[HSE06 hybrid DFT] hexagonal ScC₂ (P6/mmm): computed energy gap = 0.00 eV
[DFT (PBEsol)] tetragonal Zr₂N (I4₁/amd): near-Fermi-level density of states (DOS, window half-width ≈ 0.2 eV) = 0.409 states/eV per atom
[r2SCAN meta-GGA] cubic AuAl (P2₁3), on the lattice of PdAl: lowest zone-center optical phonon frequency (negative if imaginary) = 64.73 cm-1
[DFT (PBEsol)] rhombohedral MgLaCuAu (R3m): volume per atom = 21.5 Å^3/atom
[r2SCAN meta-GGA] rhombohedral AlBN₂ (R3m), +2.25% shear strain between [1-100] and [0001]: strain-induced change in total energy = 1.746 meV/atom, shear component of the stress tensor = 3.078 GPa
[r²SCAN+D3(BJ)] TiMo2Se6 (P3m1), -1% biaxial strain in the (0001) plane: strain along the (0001) plane normal = 0.556 %
[DFT (PBEsol)] orthorhombic Nb₂TaMo₃ (Cmm2): bulk modulus B = 230 GPa
[TASK] tetragonal HgZnSe₂ (P4̄m2), at 4.5 GPa: computed minimum direct band gap = 1.215 eV
[r2SCAN meta-GGA] rhombohedral Zn₇Se₂Te₅ (R3m): lowest zone-center optical phonon frequency (negative if imaginary) = 25.31 cm-1
[r²SCAN+D3(BJ)] cubic Cs₂SrCdCl₆ (Fm3̄m) (remark: doubtful: it includes the strain energy of another functional's geometry): formation energy per atom = -2.26 eV/atom
[r²SCAN-L] LaSF (P63/mmc): computed energy gap = 2.15 eV [observed: LaSF (P4/nmm): band gap = 2.8 eV (optical absorption edge)]
[HSE06 hybrid DFT] monoclinic SrCaAl₂Si₂O₈F₂ (C2), -2.25% biaxial strain in the (010) plane: computed energy gap = 7.35 eV